HSE06 gives bismuth mercury beryllium fluoride (BiHg2BeF7) [Pc] an optical dielectric constant of 2.75, a lowest zone-center optical phonon frequency of 24 cm-1 and a frequency of the highest optical mode at the Γ point (LO–TO splitting included) of 932 cm-1.
r2SCAN gives cesium iridium bromide (Cs2IrBr6) [Fm-3m] a V/N of 34 Å³ per atom.
r2SCAN+rVV10 gives GaBF4 [Pbcn] a mass density of 3.15 g/cm^3 and a cohesion energy of 4.78 eV per atom.
r2SCAN predicts that La4As3Te [Cmmm] has a smallest principal plasma frequency of 3.13 eV, a maximum plasma frequency over all directions of 3.33 eV, a √⟨v_F²⟩ of 6.78 10⁵ m/s, a ρ × λ of 32.4 10⁻¹⁶ Ω m², a ρλ along the best axis of 30.8 10⁻¹⁶ Ω m² and a resistivity–mean free path product along the least favorable axis of 34.5 10⁻¹⁶ Ω m².
vdW-DF-cx predicts that intermetallic KBi [Pmma] has a V/N of 34 Å³ per atom.
r2SCAN gives intermetallic PdAu2 [I4_1/amd] a mass density of 16.70 g/cm^3, a decomposition energy (negative if stable) of 2 meV/atom, a cohesion energy of 3.75 eV per atom and a DOS at EF of 0.32 per eV per atom.
r2SCAN+rVV10 gives intermetallic Li6HgBi [P-6m2] a formation enthalpy of -0.4 eV per atom.
r2SCAN predicts that lithium nickel palladium germanide (LiNiPdGe) [Pnma] has a formation enthalpy of -0.4 eV per atom.
r2SCAN+rVV10, at 0 K, by one route predicts that Ag3ClGeS3 [P2_1] has a spontaneous polarization Ps of 39.5 μC cm⁻².
In experiments on SbSI (Pnma), the band gap is 1.89 eV (paraelectric orthorhombic Pnma, single crystal, 300 K, optical absorption spectroscopy). HSE06 predicts that paraelectric SbSI [Pnma] has a calculated band gap of 2.3 eV.
r2SCAN+rVV10 predicts that B3ClK4O12Si3 [P-43n] has a V/N of 14 Å³ per atom.
r2SCAN gives La2SbH3 [P-3m1] a magnetization M of 0.0 Bohr magnetons per atom.
r2SCAN+rVV10 predicts that TlAuGe2Br4 [I4/mcm] has a magnetization M of 0.0 Bohr magnetons per atom.
Experimentally, K3WO3F3 (monoclinic, Cm) has a band gap of 4.3 eV (298 K). HSE06 gives K3WO3F3 [R3] a calculated band gap of 6.2 eV.
HSE06 predicts that KSH [R3m] has a calculated Eg (direct) of 4.50 eV.
r2SCAN predicts that NaDyPbSn [P4mm] has a formation enthalpy of -0.5 eV per atom.
PBEsol gives intermetallic La2MgTl [Fm-3m] a V/N of 30 Å³ per atom.
HSE06 gives copper mercury aluminum selenide (CuHgAlSe3) [Cm] a formation enthalpy of -0.6 eV per atom.
r2SCAN predicts that thallium lutetium sulfide (TlLuS2) [R-3m] has an electron effective mass of 0.80 m_0.
r2SCAN+rVV10 gives KCu4P2 [R-3m] a largest minus smallest principal plasma frequency of 4.76 eV.
r2SCAN gives MoB3 [R-3m] a V/N of 9 Å³ per atom.
r2SCAN, from the Fermi surface predicts that intermetallic RuCuBe2 [Fm-3m] has a mean free-carrier plasma frequency ωpl of 5.94 eV.
r2SCAN+rVV10 gives BeCO3 [P1] a V/N of 9 Å³ per atom.
Boltzmann equation in PET-MAD, on a structure that the potential relaxed and DFT didn't gives lithium zinc tungsten nitride (Li2ZnW2N4) [P3m1] (temperature: 300) a relative coherence contribution to the lattice thermal conductivity at 300 K (BTE, machine-learned potential) of 1 %, a four-phonon scattering fraction for heat-carrying phonons at 300 K (BTE, MLIP) of 5 %, a MFP below which phonons contribute 50% of κ_lat at 300 K (ML potential, BTE) of 49.0 nm, a phonon thermal conductivity along a at 300 K from the BTE with MLIP force constants of 35.85 W/(m K), a lattice contribution to the thermal conductivity along b at 300 K (Boltzmann transport, ML interatomic potential) of 35.85 W/(m K) and a c-axis phonon thermal conductivity κph at T = 300 K (Boltzmann transport equation, MLFF) of 4.85 W/(m K).